Simulation summary

## Ni9Ti8Si2 (space group P-6m2)
the learned potential PET-OMATPES, at its own relaxed structure and not DFT's results
MLIP-relaxed volume: 12.81 Å^3/atom
formation energy of the structure optimised solely with a machine-learnt potential: -0.527 eV atom⁻¹
distance to the convex hull for the structure optimised solely with a machine-learnt potential: 26 meV/atom

## CrPuH9 (space group P-6m2)
PET-OMat, harmonic (on a structure that the potential relaxed and DFT didn't) results
lowest Γ-point optical phonon frequency from a machine-learned potential (negative if imaginary): 145 1/cm
highest Γ-point phonon frequency without LO-TO splitting (machine-learning potential): 1903 1/cm
lowest vibrational wavenumber among modes that double the unit cell (machine-learned force field, negative when imaginary): 61 1/cm
imaginary soft-mode frequency from an ML potential (most negative value, 0 if none): 0 1/cm
phonon ω_max (MLIP): 1944 1/cm
average phonon frequency from a machine-learning interatomic potential: 979 1/cm

## BiAuPd2Ca (space group P4/nmm)
DFT-r2SCAN results
modulus of elasticity in shear: 25 GPa
Young's modulus E: 69 GPa

## VNaP2S6 (space group P2/c)
DFT-r2SCAN results
net magnetic moment μ: 0.00 Bohr magnetons per atom

## NbRuAg2O6 (space group R-3)
DFT-r2SCAN results
volume per atom: 11.6 Å^3/atom

## Li2Cu2Co5O10 (space group P-3m1), compare: mixture
PBEsol against the same mixture results
ΔE vs. competing-phase mixture (PBEsol): 27 meV/atom

## WCuO4 (space group P-1)
DFT-PBE results
D_calc: 7.19 g cm⁻³
decomposition energy (negative if stable): 50 meV/atom
cohesion energy: 5.66 eV atom⁻¹
experimental value: density 7.5 g/cm³ (298 K)

## AgLaTe2 (space group P-3m1)
DFT-r2SCAN results
volume per atom: 31.6 Å^3/atom

## Hf5Au4Al (space group P4/n)
DFT-PBE results
volume per atom: 19.6 Å^3/atom

## cubic MgNaF3
DFT-r2SCAN results
D_calc: 2.95 g cm⁻³
decomposition energy (negative if stable): 50 meV/atom
cohesion energy: 4.55 eV atom⁻¹
experimental value: MgNaF3 (orthorhombic perovskite, Pnma): density 3.058 g/cm³ (298 K)

## Eu6N3Br2F (space group P-3m1)
DFT-r2SCAN results
computed Eg: 0.00 eV

## Hg3Xe (space group P6_3/mmc)
HSE06+D3 results
computed min. direct gap: 1.70 eV
D_calc: 7.77 g cm⁻³
decomposition energy (negative if stable): 238 meV/atom

## MoNbO2F4 (space group I4/m)
r²SCAN+U results
E_f: -2.86 eV atom⁻¹

## MnCoCu2S4 (space group I-42m)
DFT-r2SCAN results
E_f: -0.54 eV atom⁻¹

## SrCsCl3 (space group R-3)
r²SCAN+rVV10 results
net magnetic moment μ: 0.00 Bohr magnetons per atom

## Fe2Se3 (space group Pmmn)
DFT-r2SCAN results
largest atom-resolved magnetic moment: 3.28 Bohr magnetons
saturation magnetization: 0.00 T
FM stabilisation energy against the most favourable competing order: -452 meV per magnetic atom

## RuUSi (space group Pnma)
DFT-r2SCAN results
D_calc: 11.39 g cm⁻³
cohesion energy: 6.08 eV atom⁻¹
total DOS at the Fermi energy: 0.741 per eV per atom

## Bi2Sc2Hf3S12 (space group C2/m)
DFT-HSE06 results
computed min. direct gap: 2.22 eV

## RbMgO6 (space group R-3)
DFT-r2SCAN results
E_f: -0.97 eV atom⁻¹

## MnNiAl2 (space group I4/mmm)
DFT-r2SCAN results
net magnetic moment μ: 0.00 Bohr magnetons per atom
experimental value: Ni0.5Mn0.5Al (alloy, Pm-3m): saturation moment per atom 0.385 μB (4 K, vibrating sample magnetometry)

## Zn3NiCo4Sc2 (space group R-3m)
DFT-r2SCAN results
net magnetic moment μ: 0.00 Bohr magnetons per atom

## AlPtLi2 (space group Fm-3m)
DFT-r2SCAN results
D_calc: 7.53 g cm⁻³
decomposition energy (negative if stable): 233 meV/atom
cohesion energy: 3.60 eV atom⁻¹
total DOS at the Fermi energy: 0.28 per eV per atom

## ordered K0.2Li0.8Br (space group P2_1), compare: mixture
LDA against the same mixture results
LDA energy relative to the mixture of competing phases: 50 meV/atom

## Si2O7B2 (space group C2)
DFT-r2SCAN results
net magnetic moment μ: 0.00 Bohr magnetons per atom